DFT results

Q: What does PBEsol give for Be2Zn3S4Se [I-4m2] (+3.6% shear strain between [100] and [001])?
A: The static dielectric constant κ is 8.5.

Task: estimate the r2SCAN result for wurtzite GaP [#186] (+1.5% biaxial strain in (11-20), no Poisson relaxation).
Answer: static dielectric constant κ 11.5
Experiment gives unstrained GaP (zincblende, F-43m) a static permittivity of 11.1 (298 K).

Task: estimate the r2SCAN result for Na3H2At [I4/mmm] (+1% biaxial strain in the (001) plane).
Answer: static dielectric constant κ 10.6

Task: estimate the r2SCAN result for Na2Li2BaP2 [R-3m].
Answer: static dielectric constant κ 15.6

Q: What does r2SCAN give for CaHOF [#160]?
A: The static dielectric constant κ is 5.2.

Task: estimate the PBEsol result for NaSr2InBr6 [#146].
Answer: static dielectric constant κ 8.4

Task: estimate the PBEsol result for Be2SnGeP4 [#82] (remark: doubtful).
Answer: static dielectric constant κ 12.7

Task: estimate the PBEsol result for Li2CdGeS2Se2 [C2].
Answer: static dielectric constant κ 8.8

Task: estimate the r2SCAN result for RaSrS2 [#166].
Answer: static dielectric constant κ 12.0

Task: estimate the r2SCAN result for RbKPdBr4 [#47].
Answer: static dielectric constant κ 5.0

Q: What does r2SCAN give for Sr6As3I2Cl [#12]?
A: The static dielectric constant κ is 14.6.

Task: estimate the r2SCAN+D3(BJ)-ATM result for zinc-blende AlP (+3% shear, axes [110] and [001]).
Answer: static dielectric constant κ 9.5
In experiments on unstrained AlP (zincblende, F-43m), the static permittivity is 9.8.

Q: What does PBEsol give for Mg3Zn3S2TeSe3 [#8] (remark: doubtful)?
A: The static dielectric constant κ is 8.9.

Q: What does r2SCAN give for K6PbGeSe6 [#8]?
A: The static dielectric constant κ is 10.5.

Q: What does PBEsol give for NaLiSrSiO4 [#82] (ε_biax = -1% in the (001) plane)?
A: The static dielectric constant κ is 10.2.

Task: estimate the PBEsol result for PtCdF6 [R-3].
Answer: static dielectric constant κ 5.4

Q: What does PBEsol give for Ga2Al5As7 [R3m] (remark: doubtful)?
A: The static dielectric constant κ is 12.6.

Task: estimate the r2SCAN+D3(BJ)-ATM result for CsSrH2F [#123] (P = 0.5 GPa).
Answer: static dielectric constant κ 13.3

Q: What does r2SCAN give for SrCaNI [#164] (ε_biax = -1% in the (0001) plane)?
A: The static dielectric constant κ is 13.7.

Task: estimate the PBEsol result for BaSnHgO2Cl2 [Cm].
Answer: static dielectric constant κ 17.6

Q: What does r2SCAN give for Li2LaYTe4 [#10]?
A: The static dielectric constant κ is 22.8.

Q: What does PBEsol give for LaAgMo2O8 [I-4] (+1.5% biaxial strain in the (001) plane)?
A: The static dielectric constant κ is 14.8.

Task: estimate the r2SCAN result for SrSnO3 [#63] (-0.8% uniaxial strain parallel to [100]).
Answer: static dielectric constant κ 11.6
As measured, unstrained SrSnO3 (Pnma) has a static permittivity of 12 (ceramic).

Q: What does PBEsol give for TiO2 [#59]?
A: The static dielectric constant κ is 27.4.
In the lab, TiO2 (phase not stated) shows a static permittivity of 90 (ceramic, typical value, at 60 Hz).

Task: estimate the PBEsol result for Ba4Tl3InP4 [Cm] (remark: doubtful).
Answer: static dielectric constant κ 17.9

Q: What does LDA give for rutile GeO2 [#136] (-1% uniaxial strain parallel to [110])?
A: The static dielectric constant κ is 13.0.
Experimentally, unstrained GeO2 (P42/mnm) has a static permittivity of 14.5 (single crystal, in the basal plane, infrared reflectance).

Task: estimate the PBEsol result for CdZnSnSe4 [#82] (ε_biax = -1% in the (001) plane) (remark: doubtful).
Answer: static dielectric constant κ 12.1

Q: What does PBEsol give for MgLu2HfO6 [#148]?
A: The static dielectric constant κ is 15.6.

Task: estimate the PBEsol result for LiBaBi [#194] (remark: doubtful).
Answer: static dielectric constant κ 31.2

Task: estimate the r2SCAN+D3(BJ) result for CsMgTlF4 [#107].
Answer: static dielectric constant κ 15.6

Task: estimate the PBEsol result for Li7TaO6 [#146] (-2.4% uniaxial strain parallel to [0001]).
Answer: static dielectric constant κ 12.5

Q: What does r2SCAN give for Ba3CaTa2O9 [P-3m1] (remark: doubtful: two programs disagree under PBEsol)?
A: The static dielectric constant κ is 45.1.
Experimentally, it has a static permittivity of 30 (perovskite, ceramic, at 7 GHz).